## Cs3CuO3 (P-62m)
GGA-PBE results
ρ: 4.60 g/cm3
E_compound − E_competing phases: 37 meV/atom
cohesive energy Ec: 3.11 eV atom⁻¹

## tetragonal TlFeS₂ (I4̄2d, #122)
r²SCAN results
mean atomic volume: 25.1 A^3/atom
experiment: TlFeS2 (C2/m): volume = 23.69 Å³/atom (diffraction)

## hexagonal LiBaAs (P6₃/mmc, #194)
r²SCAN results
bulk modulus B: 38 GPa

## orthorhombic TlCaI₃ (Cmcm, #63)
r2SCAN+rVV10 results
ρ: 5.33 g/cm3
E_compound − E_competing phases: -2 meV/atom
cohesive energy Ec: 3.19 eV atom⁻¹

## tetragonal KCaInSb₂ (I4̄m2, #119)
HSEsol results
formation energy: -0.62 eV atom⁻¹

## monoclinic Tl₈Co₃Cl₁₄ (C2, #5)
r2SCAN+U+rVV10 results
remark: the magnetic order is undecided
total magnetic moment per atom: 0.12 μB per atom

## tetragonal Mn₂Ni₂SbAs (I4̄2d, #122)
r²SCAN results
maximum on-site magnetic moment: 3.78 Bohr magnetons
saturation magnetisation μ_0M_s: 0.99 T
absolute value of the spin polarization at EF: 69 %
energy advantage of parallel spin alignment over the best alternative arrangement: 171 meV per magnetic atom

## orthorhombic CeCoAl₄ (Pmma, #51)
r²SCAN results
total magnetic moment per atom: 0.18 μB per atom

## monoclinic Rb₄Bi₅Se₁₀ (C2/m, #12)
r2SCAN+rVV10 results
formation energy: -0.79 eV atom⁻¹

## hexagonal Pd₅Sn₃ (P6₃/mcm, #193)
r²SCAN results
total magnetic moment per atom: 0.00 μB per atom

## CaCu2S2 (P-3m1)
HSEsol results
computed minimum direct band gap: 2.42 eV
ρ: 4.57 g/cm3
E_compound − E_competing phases: -30 meV/atom

## hexagonal KSnBi (P6₃mc, #186)
HSE results
computed minimum direct band gap: 0.22 eV

## orthorhombic Rb₂KFeF₅ (Ima2, #46)
r2SCAN+U results
ρ: 3.67 g/cm3
E_compound − E_competing phases: 24 meV/atom

## monoclinic TiTeI (C2/m, #12)
HSE results
maximum on-site magnetic moment: 0.93 Bohr magnetons
saturation magnetisation μ_0M_s: 0.11 T
energy advantage of parallel spin alignment over the best alternative arrangement: 0.0 meV per magnetic atom

## RbLi2Bi (Fm-3m)
r²SCAN results
ρ: 4.76 g/cm3
E_compound − E_competing phases: 135 meV/atom
cohesive energy Ec: 2.02 eV atom⁻¹

## rhombohedral potassium hexafluorotantalate (R3̄, #148)
r²SCAN results
total magnetic moment per atom: 0.00 μB per atom